Relaxed structures from a DFT study of interstitial Fe in ZrO2 (P42/nmc)

They can include metastable forms and reference structures, such as a clean host or a free molecule. Learned potentials proposed many of the starting structures, and made any amorphous part.

A periodic cell (FeO40Zr20, charge +5, net moment 1 μB), relaxed in DD-RSH-CAM with forces of up to 0.24 eV/Å left:
61
Lattice="3.6008 7.2017 -5.2272 3.6008 7.2017 5.2272 7.2017 -3.6008 -5.2272" pbc="T T T"
O 10.042 2.791 -7.988
O 8.133 4.454 -7.589
Zr 6.297 4.356 -6.555
Zr 9.962 4.59 -6.498
O 6.271 2.638 -5.41
O 9.968 2.774 -5.377
O 6.308 6.064 -5.431
O 9.861 6.381 -5.393
O 13.645 9.94 -5.394
O 8.107 0.921 -5.124
O 4.47 4.38 -5.04
O 8.197 4.418 -5.032
O 11.713 8.211 -5.046
O 4.911 8.094 -4.738
O 7.692 8.094 -4.737
Zr 8.13 2.646 -3.951
Zr 4.535 6.08 -3.998
Zr 8.118 6.113 -3.969
Zr 11.603 6.466 -3.956
Zr 7.882 -0.796 -3.946
Zr 4.632 2.631 -3.892
Zr 8.304 10.013 -3.915
Zr 11.814 9.925 -3.834
Fe 6.298 8.257 -3.454
O 2.687 2.597 -2.858
O 6.306 6.455 -2.904
O 6.237 -0.965 -2.773
O 6.372 2.614 -2.82
O 9.816 2.645 -2.766
O 9.818 6.442 -2.806
O 10.007 9.844 -2.786
O 4.568 4.495 -2.466
O 11.787 8.121 -2.45
O 8.131 0.761 -2.42
O 8.042 4.554 -2.42
O 8.074 11.616 -2.399
O 4.515 0.835 -2.26
O 4.788 8.481 -2.22
O 7.786 8.507 -2.222
Zr 6.373 0.906 -1.383
O 2.687 2.68 -1.429
Zr 9.794 4.494 -1.351
Zr 2.68 0.581 -1.327
Zr 2.782 4.771 -1.334
Zr 9.968 8.087 -1.323
Zr 6.263 4.445 -1.231
Zr 6.312 11.769 -1.225
Zr 6.291 8.081 -0.821
O 6.165 2.655 -0.224
O 9.966 6.238 -0.214
O 6.272 6.2 -0.107
O 6.23 9.963 -0.087
O 8.088 4.427 0.223
O 4.438 4.506 0.156
O 8.098 8.019 0.367
O 4.467 8.139 0.398
Zr 8.049 6.184 1.387
Zr 4.408 6.288 1.394
O 2.69 2.861 1.47
O 6.27 6.233 2.433
O 4.418 7.959 3.005

A periodic cell (FeO40Zr20, charge +5, net moment 5 μB), relaxed in DD-RSH-CAM with forces of up to 0.24 eV/Å left:
61
Lattice="3.6008 7.2017 -5.2272 3.6008 7.2017 5.2272 7.2017 -3.6008 -5.2272" pbc="T T T"
O 10.04 2.786 -7.996
O 8.14 4.455 -7.593
Zr 6.304 4.354 -6.557
Zr 9.985 4.589 -6.511
O 6.264 2.64 -5.407
O 9.975 2.779 -5.376
O 6.306 6.073 -5.434
O 9.875 6.364 -5.395
O 13.629 9.919 -5.401
O 8.106 0.934 -5.124
O 4.474 4.37 -5.065
O 11.694 8.217 -5.051
O 8.185 4.403 -5.039
O 4.841 8.088 -4.769
O 7.769 8.087 -4.773
Zr 7.874 -0.763 -3.953
Zr 4.513 6.041 -4.015
Zr 8.15 6.077 -3.98
Zr 11.605 6.483 -3.952
Zr 4.631 2.64 -3.88
Zr 8.128 2.644 -3.942
Zr 8.315 10.051 -3.931
Zr 11.809 9.932 -3.841
Fe 6.308 8.223 -3.485
O 6.308 6.371 -2.892
O 6.242 -0.965 -2.776
O 2.678 2.592 -2.84
O 6.369 2.63 -2.817
O 9.817 2.626 -2.765
O 9.823 6.445 -2.808
O 10.002 9.854 -2.795
O 4.545 4.476 -2.479
O 11.777 8.127 -2.454
O 8.112 0.77 -2.416
O 8.072 4.537 -2.423
O 8.084 11.625 -2.408
O 4.518 0.839 -2.266
O 4.772 8.469 -2.173
O 7.814 8.501 -2.174
Zr 6.353 0.919 -1.358
O 2.677 2.677 -1.418
Zr 2.68 0.578 -1.344
Zr 6.272 4.474 -1.262
Zr 9.812 4.495 -1.328
Zr 2.769 4.774 -1.332
Zr 9.942 8.099 -1.333
Zr 6.3 11.767 -1.25
Zr 6.292 8.097 -0.747
O 6.178 2.681 -0.234
O 9.95 6.259 -0.216
O 6.285 6.196 -0.103
O 6.217 9.985 -0.064
O 4.441 4.52 0.137
O 8.105 4.43 0.217
O 8.089 8.027 0.396
O 4.477 8.137 0.424
Zr 8.058 6.174 1.389
Zr 4.402 6.283 1.399
O 2.69 2.906 1.49
O 6.276 6.23 2.432
O 4.414 7.942 2.999

A periodic cell (FeO40Zr20, charge +4, net moment 2 μB), relaxed in DD-RSH-CAM with forces of up to 0.21 eV/Å left:
61
Lattice="3.6008 7.2017 -5.2272 3.6008 7.2017 5.2272 7.2017 -3.6008 -5.2272" pbc="T T T"
O 9.907 2.755 -8.107
O 8.099 4.487 -7.662
Zr 6.286 4.47 -6.585
Zr 9.942 4.472 -6.569
O 6.389 6.192 -5.618
O 6.216 2.697 -5.501
O 9.994 2.694 -5.503
O 9.829 6.34 -5.506
O 13.684 9.978 -5.498
O 8.016 1 -5.126
O 4.477 4.445 -5.053
O 8.196 4.385 -5.131
O 11.719 8.197 -5.067
O 4.964 8.085 -4.585
O 7.649 8.109 -4.58
Zr 8.011 -0.697 -4.073
Zr 8.2 6.087 -4.081
Zr 8.105 2.695 -3.98
Zr 4.405 6.116 -3.981
Zr 8.184 10.088 -3.994
Zr 4.564 2.71 -3.862
Zr 11.729 6.436 -3.856
Zr 11.69 9.896 -3.886
Fe 6.305 8.089 -3.313
O 6.329 6.325 -3.121
O 6.275 9.852 -3.099
O 6.365 -0.991 -2.883
O 2.728 2.677 -2.898
O 6.365 2.656 -2.853
O 9.848 2.745 -2.855
O 9.843 6.383 -2.883
O 9.881 9.835 -2.879
O 8.182 0.837 -2.504
O 8.031 4.557 -2.507
O 8.056 11.675 -2.45
O 4.546 4.524 -2.447
O 11.699 8.109 -2.428
O 4.558 0.882 -2.152
O 4.798 8.003 -2.117
O 7.805 8.157 -2.111
Zr 6.432 0.861 -1.423
Zr 2.714 4.521 -1.36
Zr 9.778 4.533 -1.426
Zr 2.707 0.895 -1.294
Zr 6.283 4.416 -1.274
Zr 9.853 8.118 -1.338
Zr 6.328 11.784 -1.268
Zr 6.302 8.102 -0.69
O 2.653 2.806 -0.369
O 6.133 2.619 -0.266
O 9.975 6.253 -0.273
O 6.375 6.18 -0.191
O 6.247 10.021 -0.178
O 8.089 4.394 0.157
O 4.542 4.56 0.172
O 4.494 8.145 0.463
O 8.113 8.056 0.465
Zr 8.079 6.154 1.359
Zr 4.442 6.287 1.36
O 6.276 6.336 2.316
O 4.454 8.137 3.076

A periodic cell (FeO40Zr20, charge +4, net moment 4 μB), relaxed in DD-RSH-CAM with forces of up to 0.19 eV/Å left:
61
Lattice="3.6008 7.2017 -5.2272 3.6008 7.2017 5.2272 7.2017 -3.6008 -5.2272" pbc="T T T"
O 9.91 2.753 -8.11
O 8.097 4.482 -7.665
Zr 6.281 4.478 -6.587
Zr 9.953 4.462 -6.571
O 6.386 6.198 -5.611
O 6.211 2.706 -5.494
O 9.999 2.685 -5.495
O 9.853 6.321 -5.507
O 13.662 9.964 -5.499
O 8.015 1.003 -5.131
O 4.478 4.449 -5.065
O 8.197 4.383 -5.136
O 11.705 8.193 -5.066
O 4.888 8.089 -4.634
O 7.725 8.106 -4.631
Zr 7.988 -0.7 -4.092
Zr 8.221 6.09 -4.1
Zr 8.105 2.695 -3.981
Zr 4.389 6.121 -4.003
Zr 8.201 10.082 -4.015
Zr 4.569 2.72 -3.857
Zr 11.731 6.443 -3.851
Zr 11.692 9.895 -3.891
Fe 6.305 8.091 -3.31
O 6.331 6.317 -3.121
O 6.274 9.865 -3.103
O 6.361 -0.998 -2.885
O 2.733 2.682 -2.895
O 9.842 2.742 -2.851
O 9.846 6.391 -2.886
O 9.881 9.838 -2.882
O 6.37 2.657 -2.85
O 8.173 0.828 -2.507
O 4.558 4.524 -2.455
O 8.039 4.566 -2.509
O 8.046 11.675 -2.458
O 11.703 8.114 -2.432
O 4.561 0.878 -2.155
O 4.775 8 -2.072
O 7.827 8.168 -2.068
Zr 6.424 0.857 -1.415
Zr 2.72 4.513 -1.362
Zr 9.786 4.537 -1.417
Zr 2.707 0.896 -1.302
Zr 6.298 4.416 -1.274
Zr 9.845 8.128 -1.341
Zr 6.313 11.782 -1.269
Zr 6.302 8.101 -0.633
O 2.654 2.8 -0.366
O 6.154 2.633 -0.268
O 9.953 6.271 -0.275
O 6.382 6.168 -0.184
O 6.238 10.031 -0.174
O 8.103 4.398 0.158
O 4.54 4.556 0.16
O 4.51 8.138 0.489
O 8.097 8.062 0.49
Zr 8.077 6.148 1.365
Zr 4.437 6.277 1.366
O 6.271 6.329 2.323
O 4.449 8.139 3.074

A periodic cell (FeO40Zr20, charge +3, net moment 1 μB), relaxed in DD-RSH-CAM with forces of up to 0.20 eV/Å left:
61
Lattice="3.6008 7.2017 -5.2272 3.6008 7.2017 5.2272 7.2017 -3.6008 -5.2272" pbc="T T T"
O 9.924 2.755 -8.141
O 8.114 4.489 -7.651
Zr 6.304 4.47 -6.588
Zr 9.966 4.492 -6.582
O 6.324 6.199 -5.612
O 6.24 2.688 -5.533
O 9.965 2.713 -5.532
O 9.833 6.344 -5.521
O 13.66 9.947 -5.534
O 8.034 0.982 -5.104
O 4.476 4.425 -5.057
O 8.169 4.42 -5.102
O 11.709 8.185 -5.056
O 4.911 8.098 -4.652
O 7.694 8.105 -4.653
Zr 8.032 -0.72 -4.044
Zr 8.106 2.7 -3.998
Zr 4.441 6.12 -4.013
Zr 8.178 6.121 -4.043
Zr 8.169 10.081 -4.012
Zr 4.542 2.698 -3.873
Zr 11.72 6.432 -3.888
Zr 11.707 9.901 -3.904
Fe 6.303 8.101 -3.37
O 6.311 6.256 -3.085
O 6.297 9.947 -3.087
O 6.348 -0.967 -2.9
O 2.705 2.657 -2.92
O 6.353 2.687 -2.893
O 9.857 2.713 -2.892
O 9.861 6.37 -2.9
O 9.887 9.845 -2.914
O 8.145 0.864 -2.475
O 8.066 4.536 -2.474
O 4.514 4.498 -2.445
O 11.698 8.113 -2.425
O 8.095 11.703 -2.445
O 4.552 0.91 -2.195
O 4.76 8.074 -2.162
O 7.847 8.129 -2.163
Zr 6.408 0.886 -1.409
Zr 2.704 4.531 -1.362
Zr 9.802 4.513 -1.407
Zr 9.846 8.109 -1.356
Zr 2.703 0.9 -1.303
Zr 6.276 4.454 -1.33
Zr 6.332 11.748 -1.33
Zr 6.304 8.101 -0.78
O 2.674 2.802 -0.386
O 6.148 2.654 -0.308
O 9.976 6.256 -0.294
O 6.354 6.198 -0.205
O 6.25 10.003 -0.207
O 8.098 4.416 0.173
O 4.525 4.574 0.171
O 4.494 8.144 0.424
O 8.111 8.057 0.424
Zr 8.09 6.169 1.341
Zr 4.467 6.301 1.354
O 6.303 6.343 2.309
O 4.455 8.093 3.032

A periodic cell (FeO40Zr20, charge +3, net moment 5 μB), relaxed in DD-RSH-CAM with forces of up to 0.24 eV/Å left:
61
Lattice="3.6008 7.2017 -5.2272 3.6008 7.2017 5.2272 7.2017 -3.6008 -5.2272" pbc="T T T"
O 9.921 2.751 -8.145
O 8.111 4.487 -7.657
Zr 6.308 4.47 -6.584
Zr 9.974 4.484 -6.588
O 6.323 6.211 -5.606
O 6.238 2.684 -5.527
O 9.969 2.716 -5.527
O 9.847 6.324 -5.515
O 13.645 9.919 -5.541
O 8.049 0.99 -5.107
O 4.484 4.413 -5.079
O 8.156 4.411 -5.106
O 11.684 8.186 -5.059
O 4.827 8.099 -4.687
O 7.779 8.104 -4.687
Zr 8.004 -0.696 -4.049
Zr 8.105 2.7 -3.99
Zr 4.417 6.089 -4.033
Zr 8.205 6.096 -4.048
Zr 4.545 2.704 -3.866
Zr 11.715 6.446 -3.887
Zr 11.706 9.901 -3.912
Fe 6.303 8.102 -3.423
O 6.311 6.198 -3.069
O 6.297 10.005 -3.071
O 6.343 -0.972 -2.895
O 2.699 2.653 -2.914
O 6.352 2.712 -2.891
O 9.857 2.688 -2.891
O 9.864 6.375 -2.895
O 9.889 9.849 -2.918
O 8.111 0.873 -2.478
O 4.497 4.491 -2.46
O 8.098 4.526 -2.477
O 8.112 11.711 -2.46
O 11.7 8.115 -2.43
O 4.557 0.922 -2.198
O 4.744 8.066 -2.114
O 7.864 8.137 -2.114
Zr 6.39 0.893 -1.379
Zr 2.7 4.53 -1.358
Zr 6.286 4.48 -1.368
Zr 9.819 4.506 -1.378
Zr 9.837 8.117 -1.362
Zr 6.323 11.721 -1.369
Zr 2.703 0.9 -1.325
Zr 6.304 8.101 -0.714
O 2.679 2.79 -0.38
O 6.163 2.682 -0.314
O 9.963 6.276 -0.287
O 6.372 6.185 -0.199
O 6.233 10.016 -0.201
O 4.519 4.587 0.149
O 8.123 4.416 0.169
O 4.512 8.139 0.455
O 8.094 8.062 0.454
Zr 4.591 2.911 1.196
Zr 8.095 6.156 1.342
Zr 4.463 6.295 1.361
O 6.308 6.347 2.315
O 4.45 8.08 3.03

A periodic cell (FeO40Zr20, charge -2), relaxed in DD-RSH-CAM with forces of up to 0.11 eV/Å left:
61
Lattice="3.6008 7.2017 -5.2272 3.6008 7.2017 5.2272 7.2017 -3.6008 -5.2272" pbc="T T T"
O 9.901 2.66 -8.172
O 8.144 4.519 -7.597
Zr 6.323 4.488 -6.572
Zr 9.918 4.472 -6.585
O 6.28 2.694 -5.563
O 9.925 2.707 -5.562
O 10.065 6.206 -5.592
O 6.313 6.284 -5.561
O 13.409 9.866 -5.585
O 8.12 0.907 -5.005
O 4.556 4.539 -4.96
O 8.082 4.491 -5.005
O 8.508 8.056 -5.042
O 11.639 8.09 -4.957
Zr 8.179 -0.95 -3.984
Zr 8.104 2.698 -3.951
Zr 8.031 6.349 -3.986
Zr 4.518 6.426 -4.009
Zr 8.09 9.778 -4.008
Zr 11.706 9.902 -4.006
Zr 4.472 2.807 -3.887
Zr 11.661 6.317 -3.905
Fe 6.305 8.099 -3.124
O 6.291 2.648 -2.962
O 9.916 2.751 -2.962
O 6.339 -0.852 -2.94
O 2.675 2.738 -2.897
O 6.273 6.132 -2.911
O 9.872 6.253 -2.94
O 9.91 9.941 -2.944
O 6.336 10.066 -2.907
O 8.149 0.977 -2.369
O 8.062 4.424 -2.371
O 11.668 8.082 -2.37
O 4.475 0.879 -2.296
O 4.491 4.396 -2.315
O 4.534 8.095 -2.319
O 8.075 8.106 -2.318
O 8.118 11.806 -2.316
Zr 6.334 0.866 -1.365
Zr 6.306 4.48 -1.351
Zr 9.876 4.533 -1.363
Zr 9.894 8.131 -1.357
Zr 6.305 11.722 -1.352
Zr 2.704 0.899 -1.261
Zr 2.686 4.513 -1.343
Zr 6.304 8.103 -0.868
O 6.398 2.735 -0.357
O 9.739 6.395 -0.367
O 2.692 2.717 -0.331
O 6.31 6.193 -0.204
O 6.294 10.012 -0.201
O 0.496 0.947 0.188
O 4.447 4.462 0.268
O 8.164 4.512 0.268
O 4.569 8.056 0.384
O 8.034 8.146 0.386
Zr 4.536 6.194 1.342
Zr 8.152 6.285 1.323
O 6.333 6.262 2.328
O 4.532 8.12 2.932

A periodic cell (FeO40Zr20, charge -2, net moment 2 μB), relaxed in DD-RSH-CAM with forces of up to 0.17 eV/Å left:
61
Lattice="3.6008 7.2017 -5.2272 3.6008 7.2017 5.2272 7.2017 -3.6008 -5.2272" pbc="T T T"
O 9.889 2.734 -8.204
O 8.137 4.535 -7.626
Zr 9.952 4.45 -6.672
Zr 6.338 4.459 -6.617
O 10.001 2.727 -5.598
O 6.263 6.216 -5.595
O 13.238 9.859 -5.641
O 6.189 2.69 -5.513
O 9.89 6.159 -5.547
O 4.453 4.547 -5.092
O 7.584 -2.693 -4.977
O 8.083 0.934 -4.985
O 8.064 4.358 -5.046
O 11.48 8.062 -4.871
O 8.253 7.986 -4.795
Zr 8.201 -0.963 -3.982
Zr 8.24 6.073 -4.017
Zr 4.612 6.367 -3.984
Zr 11.731 9.923 -4.023
Zr 8.187 9.977 -3.965
Zr 8.07 2.62 -3.872
Zr 4.501 2.863 -3.948
Zr 11.776 6.32 -3.837
Fe 6.496 8.107 -3.507
O 9.947 2.647 -2.99
O 6.438 6.113 -2.965
O 6.362 -0.934 -2.907
O 2.765 2.72 -2.852
O 6.253 2.705 -2.919
O 9.909 6.266 -2.891
O 9.995 9.887 -2.87
O 6.309 10.068 -2.797
O 8.125 4.394 -2.407
O 4.519 4.549 -2.437
O 8.161 11.717 -2.441
O 8.077 0.991 -2.309
O 4.612 8.044 -2.311
O 11.744 8.037 -2.334
O 4.507 0.74 -2.15
O 8.085 8.233 -2.145
Zr 2.76 4.54 -1.357
Zr 6.326 4.521 -1.354
Zr 6.369 11.733 -1.412
Zr 9.888 4.552 -1.314
Zr 9.951 8.146 -1.349
Zr 6.318 0.833 -1.244
Zr 2.704 0.901 -1.186
Zr 6.332 8.192 -1
O 6.262 2.716 -0.33
O 2.673 2.795 -0.311
O 6.283 6.293 -0.315
O 9.668 6.416 -0.34
O 6.215 10.054 -0.172
O 4.497 4.546 0.143
O 8.025 4.531 0.237
O 4.586 8.13 0.353
O 7.904 8.183 0.501
Zr 4.552 6.279 1.25
Zr 8.151 6.32 1.351
O 6.309 6.239 2.268
O 4.527 8.127 2.935

A periodic cell (FeO40Zr20, charge -1, atomic moments summing to 1.2 μB), relaxed in r2SCAN with forces of up to 0.15 eV/Å left:
61
Lattice="3.6008 7.2017 -5.2272 3.6008 7.2017 5.2272 7.2017 -3.6008 -5.2272" pbc="T T T"
O 9.945 2.705 -8.123
O 8.17 4.497 -7.598
Zr 6.372 4.446 -6.559
Zr 10 4.473 -6.598
O 6.263 2.657 -5.49
O 9.925 2.699 -5.522
O 6.289 6.236 -5.543
O 9.857 6.243 -5.504
O 13.394 9.839 -5.545
O 8.113 0.886 -5.01
O 8.071 4.402 -5.023
O 4.515 4.486 -5.039
O 11.591 8.075 -4.947
O 8.02 8.063 -4.803
Zr 8.19 -0.968 -3.974
Zr 8.184 6.143 -3.963
Zr 4.581 6.326 -3.984
Zr 11.78 9.887 -3.951
Zr 8.131 2.632 -3.924
Zr 4.532 2.775 -3.907
Zr 11.753 6.305 -3.881
Zr 8.204 9.966 -3.937
Fe 6.485 8.059 -3.394
O 6.382 -0.961 -2.871
O 2.737 2.637 -2.864
O 6.319 2.648 -2.886
O 9.95 2.646 -2.916
O 6.366 6.071 -2.912
O 9.934 6.264 -2.862
O 9.979 9.895 -2.879
O 6.365 10.045 -2.889
O 8.13 0.918 -2.361
O 4.517 4.434 -2.378
O 8.139 4.396 -2.386
O 4.646 8.057 -2.363
O 11.751 8.062 -2.38
O 8.183 11.718 -2.395
O 4.545 0.789 -2.209
O 8.125 8.133 -2.183
Zr 6.38 11.697 -1.365
Zr 2.735 0.875 -1.253
Zr 6.384 0.857 -1.307
Zr 2.744 4.508 -1.316
Zr 6.345 4.477 -1.336
Zr 9.933 4.499 -1.33
Zr 9.966 8.087 -1.313
Zr 6.36 8.115 -0.999
O 2.678 2.713 -0.306
O 6.238 2.671 -0.289
O 9.78 6.331 -0.283
O 6.286 6.237 -0.231
O 6.26 9.985 -0.188
O 0.616 0.881 0.166
O 4.477 4.512 0.213
O 8.071 4.469 0.249
O 4.498 8.102 0.28
O 8.018 8.111 0.446
Zr 4.57 6.285 1.319
Zr 8.181 6.255 1.354
O 6.35 6.266 2.34
O 4.537 8.054 2.859
